Calculated properties

## Zr-Sc-Pt-Hg compound ZrSc2Pt3Hg3 (space group Amm2)
r2SCAN+D3(BJ) results
density of states N(E) averaged over approximately EF ± 0.2 eV: 0.701 states/eV per atom

## Ti3N2O (space group C2/m)
MACE-MPA-0 (machine-learned potential) results
bulk modulus B0: 217 GPa

## BaBi2N2 (space group I4/mmm)
PET-MAD-S 1.6 (machine-learned potential) results
remark: without LO-TO splitting
highest Γ-point phonon frequency: 271 cm^-1

## OsAl2B2 (osmium aluminum boride) (space group P4/mbm), on the lattice of FeAl2B2
DFT-PBEsol results
density of states N(E) averaged over approximately EF ± 0.2 eV: 0.249 states/eV per atom
shear modulus (VRH average): 176.6 GPa
isotropic Young's modulus in the Voigt–Reuss–Hill (VRH) scheme: 451.5 GPa
elastic tensor component C11: 766.8 GPa
elastic tensor component C12: 194.1 GPa
elastic tensor component C13: 174.1 GPa

## Gd3S2F4 (space group I4/mmm), -1.5% uniaxial strain along [001]
HSEsol results
density of states N(E) averaged over approximately EF ± 0.2 eV: 0.172 states/eV per atom
spin polarization ratio near the Fermi energy: 57.02 %
largest atomic spin magnetic moment: 7.022 μ_B
E_strain: 1.394 meV per atom
uniaxial stress (+ tensile, − compressive): -1.921 GPa

## ordered Mg0.8Hg0.2Se (space group R-3m)
DFT-r2SCAN results
formation energy per atom: -1.15 eV atom⁻¹

## Ga6AsP5 (space group C222), +1.6% uniaxial strain along [010]
DFT-r2SCAN results
largest Ga–ligand distance in the first coordination shell: 2.432 Å
average Poisson strain: -0.469 %

## tetrataenite (FeNi)
WC results
remark: not the ground state
density of states N(E) averaged over approximately EF ± 0.4 eV: 1.244 states/eV per atom
largest atomic spin magnetic moment: 2.310 μ_B
measured: Fe0.5Ni0.5 (alloy, Fm-3m): ordered moment = 2.6 μB (for Fe, neutron diffraction and magnetometry)

## Al2Ga3P4Sb (space group R3m)
optPBE-vdW results
average volume per atom: 22.7 Å^3/atom

## Ir-Pt compound Ir8Pt (space group I4/mmm)
DFT-PBEsol results
minimum optical phonon frequency ω_min at the Γ point (imaginary modes negative): 119.8 cm^-1

## C2H5Cl (space group P21/c), at 3 GPa
HSE06+D3(BJ) results
minimum optical phonon frequency ω_min at the Γ point (imaginary modes negative): 46.94 cm^-1

## AgCd2GaS4 (silver cadmium gallium sulfide) (space group Pmn2_1), -3% biaxial strain in the (001) plane
DFT-r2SCAN results
a: 7.930 Å
lattice constant b: 6.720 Å
c-axis lattice parameter: 6.816 Å
crystal density: 4.852 g/cc
average nearest-neighbor distance ⟨dNN⟩: 2.358 Å
d_min(S–first shell): 2.263 Å
measured: AgCd2GaS4 (Pmn21): a = 8.139, b = 6.939, c = 6.601 Å (on the paper's own axes); unstrained AgCd2GaS4 (orthorhombic, Pmn21): density = 4.7557 g/cm³ (X-ray density)

## Ba2TlVO6 (barium thallium vanadium oxide) (space group R-3)
mTASK results
me*: 0.31 mₑ

## uranium trisilicide (space group Pm-3m), +1.5% biaxial strain in the (001) plane
PET-OMat-S (machine-learned potential) results
remark: without LO-TO splitting
highest Γ-point phonon frequency: 330 cm^-1

## C8H4N2S2 (space group P2_1/c)
r2SCAN+D3(BJ) results
formation energy per atom: 0.02 eV atom⁻¹

## Zr3W3C5 (zirconium tungsten carbide) (space group Cm), +2% biaxial strain in the (001) plane
PET-MAD-S 1.6 (machine-learned potential) results
E_strain: 11.19 meV per atom
⟨σ∥⟩ (tension positive): 6.955 GPa

## KZnInCl6 (potassium zinc indium chloride) (space group P312)
optPBE-vdW results
elastic tensor component C13: 14.98 GPa
elastic tensor component C33: 21.27 GPa
elastic tensor component C44: 9.61 GPa
Poisson's ratio (Hill): 0.328
vL (polycrystal): 3.441 km s⁻¹
transverse elastic wave velocity in the polycrystal: 1.740 km s⁻¹

## boron monoselenide (space group R-3m), at 1 GPa
HSE03 results
calculated band-gap energy: 2.40 eV

## Si2C3 (space group C2/m)
GFN1-xTB (tight binding) results
average volume per atom: 10.4 Å^3/atom

## Zr-Pt-Cu compound ZrPt5Cu2 (space group I4/mmm)
DFT-r2SCAN results
density of states N(E) averaged over approximately EF ± 0.2 eV: 0.440 states/eV per atom
shear modulus (VRH average): 81.99 GPa
isotropic Young's modulus in the Voigt–Reuss–Hill (VRH) scheme: 219.2 GPa
elastic tensor component C11: 325.3 GPa
elastic tensor component C12: 156.4 GPa
elastic tensor component C13: 198.0 GPa

## KAgHgS2 (potassium silver mercury sulfide) (space group C2/m)
DFT-HSE06 results
average volume per atom: 28.0 Å^3/atom

## W-Ru compound WRu (space group Imma)
vdW-DF-cx results
remark: doubtful: it includes the strain energy of another functional's geometry
formation energy per atom: 0.25 eV atom⁻¹

## Nb-Au-Co compound NbAu2Co (space group P4/mmm), on the lattice of NbIr2Co
optB86b-vdW+SOC results
density of states N(E) averaged over approximately EF ± 0.2 eV: 1.626 states/eV per atom
largest atomic spin magnetic moment: 0.002 μ_B

## NbHfS3Te (space group P3m1), +0.75% uniaxial strain along [1-100]
r2SCAN+rVV10 results
average Poisson strain: -0.155 %